{"formula": "rock-salt TmAs", "sg": "Fm-3m", "xc": "DFT (PBEsol)", "remark": "doubtful: the cells may be in different spin or electronic states, so their differences needn't come from the stated change", "density of states within about 0.2 eV of the Fermi level [states/eV per atom]": 4.553, "mean Fermi velocity [10⁵ m/s]": 0.826, "spin polarisation near the Fermi level [%]": -88.90, "largest spin moment on one atom [μB]": 1.505}
{"formula": "hexagonal SiGe₃", "sg": "P6̄m2", "case": "uniaxial [11̄00] strain of +1%", "xc": "DFT (PBEsol)", "volume [Å³ per atom]": 22.3}
{"formula": "Al₂SeS", "case": "freestanding sheet, +6% equibiaxial in-plane strain", "xc": "DFT (PBEsol)", "remark": "doubtful", "hole mass (harmonic mean over directions) [m_e]": 1.873}
{"formula": "monoclinic GaAlP₂", "sg": "Cm", "case": "uniaxial [010] strain of -0.75%", "xc": "DFT (PBE)", "energy relative to the unstrained cell [meV/atom]": 0.512, "uniaxial stress, positive in tension [GPa]": -0.977}
{"formula": "orthorhombic Sb₂B₃N₅", "sg": "Fmm2", "xc": "DFT (PBE)", "remark": "doubtful: it includes the strain energy of another functional's geometry", "formation energy [eV per atom]": 0.10}
{"formula": "rhombohedral ScInAl₂O₆", "sg": "R3", "case": "(112̄0)-plane biaxial strain: +2%, cell clamped out of plane", "xc": "MACE-MPA-0 (machine-learned potential)", "remark": "without LO-TO splitting", "highest zone-center phonon [cm⁻¹]": 633}
{"formula": "tetragonal Mn₂FeNi", "sg": "P4/mmm", "case": "(100) biaxial strain, ε = -0.75%", "xc": "MEAM (force field)", "energy relative to the unstrained cell [meV/atom]": -0.235, "mean in-plane stress, positive in tension [GPa]": 0.562}
{"formula": "cubic barium metastannate", "xc": "optB88-vdW", "volume [Å³ per atom]": 14.9, "experiment": "volume 13.87 Å³/atom (diffraction)"}
{"formula": "orthorhombic Ni₂MoWSi₈", "sg": "C222", "xc": "DFT (PBE)", "formation energy [eV per atom]": -0.03}
{"formula": "rhombohedral KNbO3", "sg": "R3m", "xc": "optB88-vdW", "theoretical smallest direct gap [eV]": 3.042}
{"formula": "Ga2S2Te", "sg": "I41md", "xc": "MACE-MPA-0 (machine-learned potential)", "formation energy [eV per atom]": -0.59}
{"formula": "trigonal InGa₃Se₃S", "sg": "P3m1", "case": "4 GPa", "xc": "LDA+SOC", "hole mass (harmonic mean over directions) [m_e]": 0.237}
{"formula": "hexagonal KLiSe₂", "sg": "P6₃/mmc", "xc": "HSE06@PBE", "theoretical band gap [eV]": 1.62}
{"formula": "2H-WSe2", "sg": "P63/mmc", "case": "-1.6% biaxial strain in the (0001) plane", "xc": "PET-OMAD-S+D3(BJ) (machine-learned potential)", "volume [Å³ per atom]": 18.4, "experiment": "unstrained WSe2 (P63/mmc): volume 20.26 Å³/atom (diffraction)"}
{"formula": "tetragonal In₂AlNSb₂", "sg": "I4̄m2", "xc": "DFT-LDA", "theoretical band gap [eV]": 0.00}
{"formula": "tetragonal BaSrZr₂O₆", "sg": "P4/mmm", "xc": "DFT (PBEsol)", "remark": "doubtful", "hole mass (harmonic mean over directions) [m_e]": 1.206}